| Formula | Space group | Method | Calculated band gap [eV] | measured |
|---|---|---|---|---|
| Li2AgSb | Fm-3m, #225 | HSE06 | 0.0 | - |
| SnP2S6 | R3, #146 | r²SCAN | 1.6 | band gap 2.3 eV (layered rhombohedral R3, single crystal, UV-Vis-NIR transmission) |
| ZnHfTeO6 | P-31c, #163 | r²SCANh | 4.6 | - |
| SiB2O5 | C2 | r²SCAN0 | 8.9 | - |
| NaP | C2221 | HSE06 | 1.7 | - |
| K2Au | I4/mmm, #139 | GGA-PBE | 0.0 | - |
| Ba2BN2H3 | Cm, #8 | HSE06 | 4.5 | - |
| NaBeN | Cmce, #64 | HSE06 | 2.4 | - |